According to DFT-r2SCAN, AgBaOH in P4/nmm has a crystallographic density D_x of 6.771 g cm⁻³, an average nearest-neighbor distance of 2.270 Å, a cell length a of 3.917 Å, a cell length c of 8.382 Å and a mean Ag-site bond distance (CN = 5) of 2.110 Å. According to DFT-r2SCAN, BaPbTa₂O₆ in P4/mmm has a crystallographic density D_x of 9.829 g cm⁻³, an average nearest-neighbor distance of 2.206 Å, a cell length a of 4.073 Å, a cell length c of 8.172 Å and a mean Pb-site bond distance (CN = 12) of 2.884 Å. According to DFT-r2SCAN, In5SbAlP7 in R3m has a crystallographic density D_x of 4.330 g cm⁻³, an average nearest-neighbor distance of 2.522 Å, a cell length a of 4.129 Å, a cell length c of 73.23 Å and a mean Sb-site bond distance (CN = 4) of 2.743 Å. According to DFT-r2SCAN, CaLa3Rh2Si2 in P1 has a crystallographic density D_x of 5.982 g cm⁻³, an average nearest-neighbor distance of 2.636 Å, a cell length a of 6.969 Å, a b-axis lattice constant of 7.059 Å, a cell length c of 9.188 Å and a mean Rh-site bond distance (CN = 2) of 2.457 Å. At the DFT-PBEsol level, UPtGa5 in P4/mmm shows a crystallographic density D_x of 10.47 g cm⁻³, an average nearest-neighbor distance of 2.662 Å, a cell length a of 4.294 Å, a cell length c of 6.722 Å and a mean Pt-site bond distance (CN = 8) of 2.564 Å. When UPtGa5 (P4/mmm) is measured, a = 4.341, c = 6.813 Å (HoGa5Co type). At the DFT-r2SCAN level, ZrIrSi in Pnma shows a crystallographic density D_x of 10.75 g cm⁻³, an average nearest-neighbor distance of 2.566 Å, a cell length a of 6.568 Å, a b-axis lattice constant of 3.962 Å, a cell length c of 7.395 Å and a mean Zr-site bond distance (CN = 15) of 3.043 Å. As measured, ZrIrSi (Pnma) has a = 6.557, b = 3.942, c = 7.413 Å (orthorhombic Co2Si-type, Pnma setting, powder X-ray diffraction, on the paper's own axes). At the DFT-r2SCAN level, Co₂B in Fddd (spins alternating (100) planes) shows a crystallographic density D_x of 8.271 g cm⁻³ and an average nearest-neighbor distance of 2.101 Å. Experimentally, Co2B (I4/mcm) has a density of 8100 kg/m³. According to r2SCAN+rVV10, AgCuSe₆ in C2/m has a crystallographic density D_x of 5.478 g cm⁻³, an average nearest-neighbor distance of 2.381 Å, a b-axis lattice constant of 3.758 Å, a cell length c of 7.222 Å, a β angle of the conventional unit cell of 98.82 degrees and a Se-site bond distance averaged over the first neighbor shell of 2.365 Å.